[r²SCAN+U] CoO2 in Pbcn, #60: atomic volume = 8.4 A^3/atom; vs experiment: CoO2 (Cm): volume 10.12 Å³/atom (diffraction)
[r²SCAN] Hf2Au6Zn in C2/m, #12: ⟨q_Bader⟩(Hf) = 1.91 e, ⟨q_Bader⟩(Au) = -0.74 e, ⟨q_Bader⟩(Zn) = 0.61 e